{"compound": "InAl2As3", "space_group": "P3m1, No. 156", "system": "-2% biaxial strain in the (0001) plane", "method": "revPBE+D3(BJ)", "average volume per atom [A^3/atom]": 23.9}
{"compound": "AlTaO4", "space_group": "P-421m, No. 113", "experiment": "AlTaO4 (C2/m): volume = 11.73 Å³/atom (diffraction)", "method": "SevenNet-0 (machine-learned potential)", "average volume per atom [A^3/atom]": 11.0}
{"compound": "Ta3Nb2VN6", "space_group": "P-6, No. 174", "system": "+0.5% uniaxial strain along [0001]", "method": "GGA-PBEsol", "average volume per atom [A^3/atom]": 11.0}
{"compound": "HfTiCu2Ge2", "space_group": "I4mm, No. 107", "system": "+1.2% biaxial strain in the (110) plane", "method": "GGA-PBEsol", "average volume per atom [A^3/atom]": 15.2}